r²SCAN+rVV10 predicts that a (1 0 3)-oriented iridium diboride surface (I4/mmm, no. 139) has a surface energy of 1.20 J/m2.

r²SCAN+rVV10 predicts that the (0001) surface of ZrNBr (R-3m) has an ionization energy of 6.49 eV.

Our DFT code (PBEsol) gives Si: silicon with 1 C, 2 O and 2 H added, structure f8aeed an energy from the start of -7.58 eV.

DFT (r2SCAN) predicts that water (Pn-3m, no. 224) has a net magnetic moment of 0.00 μB/atom.

DFT (r2SCAN) gives a (1 0 2)-oriented CuSmAs2 surface (P4/nmm, no. 129) (remark: on (102), nearest to As and Sm) a barrier to splitting adsorbed NH3 in r2SCAN of 0.99 eV, a transition-state energy for splitting NH3 in r2SCAN of 0.00 eV and an energy of NH3's fragments side by side in r2SCAN of -1.07 eV.

VASP (PBEsol) gives 4H-SiC:Ga ([Ga] = 10^20 cm⁻³, growth temperature 2150 °C, anion share 1) (remark: in holes, at the solubility limit) a log10 of the doping limit per cm³ of 19.19.

PBEsol barriers and modes in the five-frequency model predicts that Tl in Cu at 500 °C and +0.4 GPa (remark: positive pressure is hydrostatic tension) has a log10 of the solute's D in cm²/s of -13.48.

HSE06, with the vacuum from r²SCAN+rVV10 predicts that the (0001) surface of LiGaP2S6 (P312) has an ionisation energy by HSE06 of 6.88 eV and an electron affinity by HSE06 of 4.42 eV.

DFT (PBE) predicts that Tc4AcSi2 (Cmmm, no. 65) has a net magnetic moment of 0.00 μB/atom.

DFT (PBE) gives RuLaSi (P4/nmm, no. 129) a net magnetic moment of 0.00 μB/atom.

DFT (r2SCAN) gives Ga2Pd (Fm-3m, no. 225) a volume of 17.3 Å³/atom.

DFT (r2SCAN) gives NiCo3B4 (Pm, no. 6) a formation energy of -0.28 eV/atom.

Our DFT code (PBEsol) gives HfO2: monoclinic HfO2 with 3 C, 1 F and 1 H added, and 3 O removed, in charge state +2, structure be5691 an energy from the start of -4.44 eV.

DFT (r2SCAN) gives Cs4Mo3O12H2 (P1, no. 1) a volume of 20.1 Å³/atom.

DFT (PBE) predicts that CeLu3N4 (Pm-3m) has a density of 10.57 g/cm³, an energy above competing phases of 47 meV/atom, a cohesive energy of 6.39 eV/atom and a states at Fermi level of 0.37 per eV per atom.

Experimentally, GaCaGeH (P3m1) has a volume of 17.90 Å³/atom (diffraction). r²SCAN+rVV10 predicts that GaCaGeH (P3m1, no. 156) has a volume of 17.2 Å³/atom.